Within PBEsol+DMFT, H2 Mn1 in #225 is found to have a largest paramagnetic-state d-shell local moment at long times of 1.962 μ_B and an instantaneous d-shell moment (maximum over sites) of 2.607 μ_B.
Within r2SCAN, C12H30I4N2 in #12 (pressurized to 1.5 GPa) (remark: doubtful) is found to have a hole effective mass (harmonic mean over directions) of 4.269 mₑ.
Within HSE06, Cs2ZnClI3 in Immm is found to have an effective mass of electrons of 0.47 mₑ.
Within LDA, Al3 Co1 Nb2 in #65 is found to have a formation energy of -0.30 eV/atom.
C9H9ClN2O2 in #2 was studied in HSE06+D3(BJ), where its volume equals 10.0 Å^3/atom. As measured, it has a volume of 10.20 Å³/atom (298 K, diffraction).
Mo1 W5 in #12 (under biaxial strain of +2.4% in the (100) plane) was studied in EAM (force field), where its volume equals 16.4 Å^3/atom.
Within AM05, Mo2VN in P63/mmc (remark: doubtful: it includes the strain energy of another functional's geometry) is found to have a formation energy of -0.05 eV/atom.
C12H4N4S3 in #33 (pressurized to 3 GPa) was studied in DD-r²SCANH, where its theoretical energy band gap equals 2.13 eV.
Within PBEsol, Au6 In1 Sb1 in #25 is found to have a formation energy of -0.05 eV/atom.
Within HSE06, Ba3 Na1 O9 Ta2 in #164 is found to have a theoretical energy band gap of 0.00 eV.
Pt5Ag3 in Amm2 (+1% biaxial strain in the (001) plane, other dimensions held) was studied in PET-OMat-S (machine-learned potential), where its ΔE vs. the undeformed cell equals 3.842 meV per atom and its average of the two in-plane principal stresses (tension taken as positive) equals 3.691 GPa.
Within PET-OMat-S (machine-learned potential), In2 La2 N2 Pd1 Pt1 in #11 is found to have a lowest zone-centre optic mode frequency (negative when imaginary) of 25.83 1/cm.
Within r2SCAN, CaY2Au2AgIn3 in Ima2 is found to have a formation energy of -0.74 eV/atom.
Au3 Bi1 O6 in #65 (in the unit cell of Cu3BiO6) was studied in PBEsol, where its DOS near E_F (about ±0.2 eV) equals 0.431 states/eV per atom.
Within PBEsol, Au4 Ge1 in #121 is found to have a DOS near E_F (about ±0.2 eV) of 0.126 states/eV per atom.
Within r2SCAN, Zr3PdSi3 in C2/m is found to have a shortest bond length from Pd to its first coordination sphere of 2.383 Å and a largest Pd–ligand distance in the first coordination shell of 2.510 Å.
Au1 Se2 Sr1 in #12 was studied in r²SCAN-L (remark: doubtful: the cells may differ in a second way, such as a distortion that only some of them made, so their differences needn't come from the stated change), where its formation energy equals -0.90 eV/atom.
C6 N6 O3 in #4 (pressurized to 2 GPa) was studied in rVV10, where its effective mass of electrons equals 2.12 mₑ.
Within r2SCAN, Au1 Ni2 Zn1 in #123 is found to have a C12 of 141.8 GPa, a C13 of 155.2 GPa, a C33 of 225.6 GPa, a C44 of 105.5 GPa, a largest local spin magnetic moment μ_spin of 0.385 μ_B and a Poisson's ratio (Voigt–Reuss–Hill average) of 0.331.
Within LDA, Sc2VAsO8 in I-4 (remark: doubtful) is found to have a hole effective mass (harmonic mean over directions) of 2.457 mₑ.
Ag1 Ca1 Ga3 in #107 was studied in r2SCAN, where its DOS near E_F (about ±0.2 eV) equals 0.322 states/eV per atom.
In3 Rh1 in #62 was studied in MACE-MPA-0 (machine-learned potential), where its formation energy equals -0.29 eV/atom.
Within HSE06, Ag1 C1 N1 Se1 in #58 is found to have a formation energy of 0.25 eV/atom.
Within PBEsol+DMFT, NiPt in Amm2 (-0.5% uniaxial strain along [001]) is found to have a largest paramagnetic-state d-shell local moment at long times of 0.455 μ_B, an instantaneous d-shell moment (maximum over sites) of 1.066 μ_B and a mass enhancement factor of 1.798.